1. Zn₃Cd₂Mg₃O₈ [Cm, no. 8], external pressure of 12 GPa: r²SCAN lattice parameter along the a axis 21.92 Å, length of lattice vector b 3.226 Å, unit-cell parameter c 5.572 Å, ρ 5.418 g/cm³, ⟨dNN⟩ 1.943 Å, minimum first-shell distance around Zn 1.914 Å
2. Sr2MgNbO6 [C2/m], -3% biaxial strain in the (001) plane: r²SCAN lattice parameter along the a axis 9.499 Å, length of lattice vector b 5.481 Å, unit-cell parameter c 5.709 Å, ρ 5.231 g/cm³, ⟨dNN⟩ 2.095 Å, minimum first-shell distance around Nb 1.962 Å
3. Ta₂Se₅ [Pmmn, no. 59], -2% equibiaxial strain in (001): HSE06+D3 lattice parameter along the a axis 4.634 Å, length of lattice vector b 14.83 Å, unit-cell parameter c 6.608 Å, ρ 5.532 g/cm³, ⟨dNN⟩ 2.369 Å, minimum first-shell distance around Ta 2.247 Å
4. MnZr₃Sc₃Sb₂ [P6̄2m, no. 189], external pressure of 2 GPa: GGA-PBEsol lattice parameter along the a axis 7.670 Å, unit-cell parameter c 3.645 Å, ρ 6.322 g/cm³, ⟨dNN⟩ 2.803 Å, minimum first-shell distance around Mn 2.583 Å, longest Mn–X distance (X = first-shell neighbor) 2.583 Å
5. Ni₄RuCo₃Si₄ [P1̄, no. 2], -1% equibiaxial strain in (100): r²SCAN lattice parameter along the a axis 6.303 Å, length of lattice vector b 6.222 Å, unit-cell parameter c 7.792 Å, ρ 8.026 g/cm³, ⟨dNN⟩ 2.279 Å, minimum first-shell distance around Si 2.240 Å
6. ZnMgS₂ [P4̄m2, no. 115], +1.5% equibiaxial strain in (001): GGA-PBEsol lattice parameter along the a axis 3.940 Å, unit-cell parameter c 5.423 Å, ρ 3.034 g/cm³, ⟨dNN⟩ 2.371 Å, minimum first-shell distance around Zn 2.349 Å, longest Zn–X distance (X = first-shell neighbor) 2.349 Å
7. In₅N₃As₂ [I4/mmm, no. 139], external pressure of 3 GPa: r²SCAN lattice parameter along the a axis 3.570 Å, unit-cell parameter c 26.78 Å, ρ 7.454 g/cm³, ⟨dNN⟩ 2.323 Å, minimum first-shell distance around N 2.178 Å, longest N–X distance (X = first-shell neighbor) 2.524 Å
8. Ga₃In₂P₄Sb [R3m, no. 160]: r²SCAN lattice parameter along the a axis 4.081 Å, unit-cell parameter c 50.14 Å, ρ 4.714 g/cm³, ⟨dNN⟩ 2.440 Å
9. VTa₇ [Pmmm, no. 47], -0.8% equibiaxial strain in (100): r²SCAN lattice parameter along the a axis 3.300 Å, length of lattice vector b 4.608 Å, unit-cell parameter c 9.173 Å, ρ 15.68 g/cm³, ⟨dNN⟩ 2.786 Å, minimum first-shell distance around V 2.730 Å
10. RhBaRbF₆ [F4̄3m, no. 216]: HSE lattice parameter along the a axis 8.337 Å, ρ 5.040 g/cm³, ⟨dNN⟩ 2.185 Å
11. C₈H₂F₄O₄ [C2/m, no. 12], external pressure of 4.5 GPa: HSE06+D3 lattice parameter along the a axis 8.117 Å, length of lattice vector b 9.400 Å, unit-cell parameter c 4.645 Å, ρ 2.231 g/cm³, ⟨dNN⟩ 1.238 Å
12. Hg₃SSe₂ [P3m1, no. 156], ε_[0001] = -1%, uniaxial: r²SCAN lattice parameter along the a axis 4.331 Å, unit-cell parameter c 21.00 Å, ρ 7.711 g/cm³, ⟨dNN⟩ 2.630 Å, minimum first-shell distance around Se 2.660 Å, longest Se–X distance (X = first-shell neighbor) 2.696 Å
13. Bi₄Ca₄O₈IBr₃ [Cm, no. 8], -1.5% equibiaxial strain in (010): r²SCAN lattice parameter along the a axis 11.21 Å, length of lattice vector b 11.30 Å, unit-cell parameter c 6.878 Å, ρ 6.201 g/cm³, ⟨dNN⟩ 2.477 Å, minimum first-shell distance around Ca 2.313 Å
14. GdVO4 [I41/amd], -0.8% uniaxial strain along [001]: GGA-PBEsol lattice parameter along the a axis 7.208 Å, unit-cell parameter c 6.250 Å, ρ 5.568 g/cm³, ⟨dNN⟩ 1.813 Å, minimum first-shell distance around Gd 2.332 Å, longest Gd–X distance (X = first-shell neighbor) 2.429 Å [lab value: unstrained GdVO4 (I41/amd): a = 7.223, c = 6.374 Å (293 K, diffraction); unstrained GdVO4 (zircon, I41/amd): density = 5.48 g/cm³ (single crystal)]
15. YFeB [P4/nmm]: GGA-PBEsol lattice parameter along the a axis 3.524 Å, unit-cell parameter c 7.514 Å, ρ 5.535 g/cm³, ⟨dNN⟩ 2.278 Å, minimum first-shell distance around B 2.015 Å, longest B–X distance (X = first-shell neighbor) 2.015 Å
16. InSc2Al4N7 [R3m], -2% biaxial strain in the (0001) plane: r²SCAN lattice parameter along the a axis 3.178 Å, unit-cell parameter c 57.14 Å, ρ 4.095 g/cm³, ⟨dNN⟩ 1.931 Å, minimum first-shell distance around Sc 2.027 Å, longest Sc–X distance (X = first-shell neighbor) 2.136 Å
17. HgF [I4/mmm]: r2SCAN+D3(BJ) lattice parameter along the a axis 3.610 Å, unit-cell parameter c 11.07 Å, ρ 10.11 g/cm³, ⟨dNN⟩ 2.177 Å, min. NN distance for Hg 2.177 Å [lab value: a = 3.67, c = 10.9 Å (D3_1 type), density = 8.73 g/cm³ (288 K)]
18. Sn₄Ni₃ [C2/m, no. 12]: r²SCAN lattice parameter along the a axis 12.18 Å, length of lattice vector b 4.059 Å, unit-cell parameter c 5.203 Å, ρ 8.708 g/cm³, ⟨dNN⟩ 2.585 Å, ∠(a, c) of the conventional cell 105.1 ° [lab value: a = 12.214, b = 4.06, c = 5.219 Å (diffraction, on the paper's own axes), density = 8.65 g/cm³ (298 K)]
19. Ge₃Sb₂Se₃Te₃ [R3m, no. 160]: r2SCAN+rVV10 lattice parameter along the a axis 4.072 Å, unit-cell parameter c 62.30 Å, ρ 6.022 g/cm³, ⟨dNN⟩ 2.802 Å
20. Li6TaBiO8 [Fmm2]: HSE lattice parameter along the a axis 12.02 Å, length of lattice vector b 12.14 Å, unit-cell parameter c 8.535 Å, ρ 5.967 g/cm³, ⟨dNN⟩ 1.982 Å, minimum first-shell distance around Bi 2.008 Å
21. BaAs₂O₆ [C2/c, no. 15], ε_[001] = -1.5%, uniaxial: HSE lattice parameter along the a axis 7.359 Å, length of lattice vector b 17.91 Å, unit-cell parameter c 4.927 Å, ρ 4.975 g/cm³, ⟨dNN⟩ 1.847 Å, minimum first-shell distance around O 1.650 Å
22. Ga3Al3As2Sb4 [P3m1]: r²SCAN lattice parameter along the a axis 4.239 Å, unit-cell parameter c 20.99 Å, ρ 4.713 g/cm³, ⟨dNN⟩ 2.566 Å
23. PtTiZr₂S₈ [P2/m, no. 10]: HSE06+D3 lattice parameter along the a axis 6.144 Å, length of lattice vector b 3.561 Å, unit-cell parameter c 11.63 Å, ρ 4.450 g/cm³, ⟨dNN⟩ 2.470 Å, ∠(a, c) of the conventional cell 90.25 °
24. TaPd₃TeSe₇ [Pm, no. 6], ε_[001] = -2.4%, uniaxial: r2SCAN+D3(BJ) lattice parameter along the a axis 5.619 Å, length of lattice vector b 3.681 Å, unit-cell parameter c 12.58 Å, ρ 7.540 g/cm³, ⟨dNN⟩ 2.514 Å, minimum first-shell distance around Pd 2.472 Å
25. W₇Ti₂ [P3̄m1, no. 164], ε_[11̄00] = +3.6%, uniaxial: r²SCAN lattice parameter along the a axis 4.590 Å, unit-cell parameter c 8.134 Å, ρ 15.90 g/cm³, ⟨dNN⟩ 2.677 Å, minimum first-shell distance around Ti 2.709 Å, longest Ti–X distance (X = first-shell neighbor) 3.211 Å
26. C10H11NTe [P-1]: r2SCAN+D3(BJ) lattice parameter along the a axis 7.459 Å, length of lattice vector b 8.421 Å, unit-cell parameter c 9.082 Å, ρ 1.890 g/cm³, ⟨dNN⟩ 1.170 Å, minimum first-shell distance around C 1.070 Å [lab value: a = 7.886, b = 8.385, c = 9.336 Å (single crystal, 294 K, single-crystal X-ray diffraction, on the paper's own axes)]
27. Nb2InO6 [C2/m], at 8 GPa: r²SCAN lattice parameter along the a axis 9.873 Å, length of lattice vector b 3.739 Å, unit-cell parameter c 6.797 Å, ρ 5.872 g/cm³, ⟨dNN⟩ 1.918 Å, minimum first-shell distance around Nb 1.875 Å
28. rock-salt cadmium(II) sulfide [Fm3̄m, no. 225]: HSE lattice parameter along the a axis 5.459 Å, ρ 5.899 g/cm³, ⟨dNN⟩ 2.729 Å, minimum first-shell distance around S 2.729 Å, longest S–X distance (X = first-shell neighbor) 2.729 Å [lab value: a = 5.464 Å (powder); CdS (greenockite, hexagonal, P63mc): density = 4.82 g/cm³]
29. Fe₃Mn [Pmma, no. 51]: GGA-PBEsol lattice parameter along the a axis 3.923 Å, length of lattice vector b 3.950 Å, unit-cell parameter c 5.557 Å, ρ 8.580 g/cm³, ⟨dNN⟩ 2.385 Å, minimum first-shell distance around Mn 2.356 Å
30. PbSi₇C₃Ge₅ [R3m, no. 160]: r²SCAN lattice parameter along the a axis 3.704 Å, unit-cell parameter c 73.11 Å, ρ 4.606 g/cm³, ⟨dNN⟩ 2.143 Å, minimum first-shell distance around Si 1.867 Å, longest Si–X distance (X = first-shell neighbor) 2.380 Å
31. Pb₃Si₃N₈ [P6̄, no. 174], +1.6% equibiaxial strain in (0001): HSE lattice parameter along the a axis 8.478 Å, unit-cell parameter c 3.176 Å, ρ 6.870 g/cm³, ⟨dNN⟩ 1.848 Å, minimum first-shell distance around Pb 2.075 Å, longest Pb–X distance (X = first-shell neighbor) 2.200 Å
32. Al₂NiCo₃ [Cm, no. 8]: GGA-PBEsol lattice parameter along the a axis 10.38 Å, length of lattice vector b 2.627 Å, unit-cell parameter c 5.047 Å, ρ 7.130 g/cm³, ⟨dNN⟩ 2.420 Å, ∠(a, c) of the conventional cell 101.7 °